DFT results

B20 PtAl (P2<sub>1</sub>3) was studied in DFT (LDA) (remark: doubtful: it includes the strain energy of another functional's geometry), where its ΔH<sub>f</sub> equals -1.06 eV per atom. Experiment gives it a formation enthalpy of -47.95 kcal/mol (298 K).

Ti<sub>4</sub>CSe (F222) was studied in PET-MAD-S 1.6 (machine-learned potential), where its average volume per atom equals 16.3 Å³ per atom.

Within PBEsol+D3, neutral antisite P on the As sublattice (site 2 of 5) in In<sub>5</sub>AlPAs<sub>5</sub> (P1) (24-atom host supercell, chemical potentials taken from the elemental phases) (remark: doubtful: it includes the strain energy of another functional's geometry) is found to have a formation energy E<sub>f</sub> of 0.02 eV.

A Bi-for-Mg substitution in wurtzite magnesium telluride (P6<sub>3</sub>mc) (1 of 18 replaced) was studied in HSE06@PBE, where its theoretical widest DOS gap near the Fermi level E<sub>F</sub> equals 1.164 eV, its theoretical energy of the lowest unoccupied state relative to the highest occupied state equals 0.992 eV, its net μ<sub>spin</sub> per cell equals 1 μB and its largest local magnetic moment (spin contribution) equals 0.234 μB. In the lab, undoped MgTe (β, wurtzite, P63mc) shows a band gap of 3.49 eV (direct).

A two-dimensional structure of C (carbon) (R-3m) (2-layer stack) was studied in DFT (PBEsol), where its E<sub>vac</sub> − E<sub>F</sub> equals 4.57 eV. As measured, C (graphene, P63/mmc) has a work function of 4.34 eV (monolayer, film).

Within DFT (PBEsol), Zn<sub>3</sub>CdTe<sub>4</sub> (Pm-3m) is found to have a ΔH<sub>f</sub> of -0.16 eV per atom.

Ti<sub>2</sub>GeSi<sub>3</sub> (C222) was studied in DFT (PBEsol), where its a-axis lattice constant equals 8.271 Å, its cell length b equals 8.564 Å and its unit cell dimension c equals 4.815 Å.

A neutral Ga monovacancy (site 1 of 2) in GaAlN<sub>2</sub> (P3m1) (32-atom supercell) was studied in DFT (LDA) (remark: doubtful: the moment doesn't fit the electron count, so bands are partly filled on this k-mesh), where its net μ<sub>spin</sub> per cell equals 2.172 μB and its largest local magnetic moment (spin contribution) equals 0.507 μB.

Within DFT (PBEsol), a Te-for-Bi substitution in half-Heusler MgCuBi (1 of 8 replaced) is found to have an a-axis lattice constant of 6.338 Å, an average bond length at the dopant site (4 nearest neighbors) of 2.728 Å and a ΔV/V (per-atom volumes) of 0.167 %.

Within r2SCAN+rVV10, neutral antisite S on the Pt sublattice in a sheet of HfZrPtS<sub>6</sub> (36-atom supercell) (remark: doubtful) is found to have an ionization energy of 6.69 eV.

Within SevenNet-0 (machine-learned potential), B2 MgY (Pm-3m) is found to have a ΔH<sub>f</sub> of -0.11 eV per atom. When it is measured, the formation enthalpy is -25.2 kJ/mol (powder).

Within DFT (PBE), the (001) surface of CoNiGeSi (P2<sub>1</sub>) (4.5 Å thin film) is found to have an E<sub>vac</sub> − E<sub>F</sub> of 4.58 eV.